First-principles data

GGA-PBEsol run on CaMn2Sb2 (calcium manganese antimonide) (space group P-3m1, #164) (remark: not the ground state) finished: DOS within ~0.2 eV of EF = 1.102 states/eV per atom, DOS spin polarization near EF = -39.28 %, highest spin moment of any atom = 2.952 Bohr magnetons [observed: ordered moment 3.38 μB (for Mn, by neutron diffraction, on a powder, where another study found 2.8 μB)]
HSE06 run on YCu4Al2 (space group I4/mmm), (101) surface, 7.9 Å film (remark: doubtful) finished: DOS within ~0.2 eV of EF = 0.279 states/eV per atom
HSE06 run on Ti4Nb4Rh (space group I4/mmm) finished: DOS within ~0.2 eV of EF = 1.111 states/eV per atom
LDA (VWN) run on Rh3In4 intermetallic (space group R-3m, #166), (0001) face, 21.7 Å thick finished: DOS within ~0.2 eV of EF = 0.495 states/eV per atom
GGA-PBEsol run on LaPd6Te2 (lanthanum palladium telluride) (space group I4mm, #107) finished: DOS within ~0.2 eV of EF = 0.507 states/eV per atom, G_Hill = 24.65 GPa, VRH Young's modulus = 68.51 GPa, elastic stiffness coefficient c11 = 132.6 GPa, elastic stiffness coefficient c12 = 88.69 GPa, elastic stiffness coefficient c13 = 85.15 GPa
HISS run on Zr3Ti3Ge2Si (space group P-62m), (10-10) surface, 6.1 Å film finished: DOS within ~0.2 eV of EF = 0.780 states/eV per atom
r²SCAN+SOC run on TaRuSi (tantalum ruthenium silicide) (space group P2_1/m, #11), (010) face, 5.6 Å thick finished: DOS within ~0.2 eV of EF = 0.734 states/eV per atom
HISS run on Pt3Bi4Te2 (space group P31m), (10-10) surface, 6.1 Å film finished: DOS within ~0.2 eV of EF = 0.400 states/eV per atom
HSE06 run on CaRuCuSi2 (space group I-4m2), (100) surface, 9.9 Å film finished: DOS within ~0.2 eV of EF = 0.380 states/eV per atom
GGA-PBEsol run on SrPdZnSn2 (space group P4/nmm) finished: DOS within ~0.2 eV of EF = 0.401 states/eV per atom
r²SCAN run on Fe3Sn intermetallic, (10-10) surface slab, ~9 Å thick finished: DOS within ~0.2 eV of EF = 0.563 states/eV per atom, DOS spin polarization near EF = -32.08 %, highest spin moment of any atom = 2.782 Bohr magnetons
GGA-PBEsol run on BaRh2In intermetallic (space group R-3m, #166), (11-20) face, 11.5 Å thick finished: DOS within ~0.2 eV of EF = 0.664 states/eV per atom